monoclinic NiAlCrO4 in No. 13 / r2SCAN+U / volume per atom 9.7 Å3/atom
hexagonal YHg2 in No. 191 / DFT (r2SCAN) / volume per atom 23.8 Å3/atom [experimental value: volume 23.23 Å³/atom (diffraction)]
orthorhombic WIrPt in No. 62 / DFT (r2SCAN) / volume per atom 14.9 Å3/atom
monoclinic NaTl2BiF6 in No. 15 / r2SCAN+rVV10 / volume per atom 17.1 Å3/atom
rhombohedral LiVI3 in No. 161 / r2SCAN+rVV10 / volume per atom 29.3 Å3/atom
rhombohedral KTl2GaF6 in No. 148 / r2SCAN+rVV10 / volume per atom 16.6 Å3/atom
cubic CsSrF3 in No. 227 / DFT (r2SCAN) / volume per atom 23.7 Å3/atom
K2LiInF6 in Fm-3m / DFT (r2SCAN) / volume per atom 13.8 Å3/atom
tetragonal TiMoCu in No. 129 / DFT (r2SCAN) / volume per atom 14.5 Å3/atom
LuCl3 in R-3 / DFT (PBE) / volume per atom 34.3 Å3/atom
lepidocrocite (FeO2H) in Cmcm / r2SCAN+U / volume per atom 8.8 Å3/atom [experimental value: volume 9.26 Å³/atom (diffraction)]
Li2MgAl2Te5 in C2221 / DFT (r2SCAN) / volume per atom 30.9 Å3/atom
Na14Bi5 in C2/m / DFT (r2SCAN) / volume per atom 28.7 Å3/atom
monoclinic LiS·H2O in No. 12 / DFT (r2SCAN) / volume per atom 14.9 Å3/atom
rhombohedral NiMnCr2O6 in No. 146 / DFT (r2SCAN) / volume per atom 9.5 Å3/atom
Mn2TlAsTe in P4mm / DFT (r2SCAN) / volume per atom 30.0 Å3/atom